monoclinic Zn$_{5}$S$_{2}$SeTe$_{2}$ (Cm), under biaxial strain of -2% in the (001) plane by DFT-r2SCAN => strain-induced change in total energy 6.010 meV per atom, mean in-plane stress σ$_{∥}$ (positive = tensile) -2.083 GPa
monoclinic Hg$_{6}$S$_{3}$SeTe$_{2}$ (C2/m) by DFT-HSE06 => calculated bandgap 0.00 eV
monoclinic HgSb$_{2}$Se$_{2}$Cl$_{2}$ (C2/m), under biaxial strain of +0.8% in the (001) plane by DFT-HSE06 => calculated bandgap 1.30 eV
MnAlTe (F-43m) by RPA@PBEsol (remark: not the ground state; doubtful: it includes the strain energy of another functional's geometry) => E$_{form}$ 0.41 eV atom⁻¹
Ga2Al2P3Sb (R3m) by rev-vdW-DF2 => atomic volume 23.0 Å^3/atom
Cd3N2 (R-3c) by DFT-r2SCAN => theoretical density 7.775 g/cm^3, mean nearest-neighbour (NN) spacing 2.255 angstrom, unit-cell edge length a 5.822 angstrom, cell length c 15.95 angstrom, mean bond length between the Cd site and its 4 nearest neighbours 2.347 angstrom [experimental value: Cd3N2 (Ia-3): density 7.67 g/cm³]
tetragonal MgZr$_{2}$Rh (P4mm), at 3 GPa by DFT-r2SCAN => unit-cell edge length a 3.228 angstrom, cell length c 7.331 angstrom, theoretical density 6.731 g/cm^3, mean nearest-neighbour (NN) spacing 2.830 angstrom, minimum first-shell distance around Rh 2.737 angstrom, longest Rh bond length in the first coordination shell 2.756 angstrom
trigonal Ti$_{6}$O (P$\bar{3}$1m), -1% [11$\bar{2}$0] uniaxial strain by DFT-HSE06 => atomic volume 15.0 Å^3/atom [experimental value: unstrained Ti6O (P-31m): volume 15.43 Å³/atom (diffraction)]
monoclinic Sc2STeSe (#10) by DFT-HSE06 => calculated bandgap 0.81 eV
CaAl2S4 (I422) by PET-OMat-S (machine-learned potential) => second-order elastic constant C$_{44}$ 22.96 GPa, Poisson's ratio (Voigt–Reuss–Hill average) 0.270, aggregate compressional wave velocity V$_{P}$ 5.371 km s⁻¹, transverse sound velocity v$_{t}$ of the polycrystalline aggregate 3.015 km s⁻¹, Θ$_{D}$ (elastic) 354.9 K
cubic Ba$_{2}$InAsO$_{6}$ (Fm$\bar{3}$m) by SevenNet-0 (machine-learned potential) => aggregate compressional wave velocity V$_{P}$ 5.822 km s⁻¹, transverse sound velocity v$_{t}$ of the polycrystalline aggregate 3.319 km s⁻¹, Θ$_{D}$ (elastic) 457.8 K
orthorhombic La$_{2}$CdSi (Pmmm) by optB88-vdW => atomic volume 27.6 Å^3/atom
monoclinic CaAs$_{2}$ (P2$_{1}$/m) by DFT-r2SCAN => atomic volume 23.2 Å^3/atom
tetragonal LaYH$_{4}$ (P4/nmm), (2,2) superlattice by DFT-r2SCAN => ρ(300 K) 22.5 μΩ-cm
monoclinic Ag$_{2}$HgSnSTe$_{3}$ (Cm), at 4 GPa by SG4 => calculated bandgap 0.17 eV
Li2O (Fm-3m), +4.5% uniaxial strain along [111] by DFT-PBEsol (remark: doubtful) => κ$_{lat}$ ⊥ c at 300 K 16.21 W m-1 K-1
tetragonal Ca$_{2}$ScTaO$_{6}$ (P4/mmm) by MACE-MPA-0 (machine-learned potential) => atomic volume 13.2 Å^3/atom
antiperovskite Cr$_{3}$PtN by optB88-vdW (remark: not the ground state; doubtful) => softest optical mode frequency at q = 0 (negative if unstable) -121.5 cm-1
orthorhombic W$_{2}$RuNi (Pmm2), -1% [001] uniaxial strain by PET-OMat-S (machine-learned potential) (remark: without LO-TO splitting) => highest optical phonon frequency at Γ 229 cm-1
TaNbMo3 (R3m) by DFT-r2SCAN => E$_{form}$ -0.15 eV atom⁻¹
In2PbGeTe2 (Cm) by rVV10 => atomic volume 36.3 Å^3/atom
tetragonal Mg$_{4}$IrCu (I422), at 7.5 GPa by DFT-HSE06 => N(E) within ~0.2 eV of E$_{F}$ 0.135 states/eV per atom
tetragonal BaPt$_{3}$Ga$_{4}$ (P4/mmm) by DFT-HSE06 => compression modulus 85 GPa
NiAl2 (Cmcm) by DFT-PBEsol => calculated bandgap 0.00 eV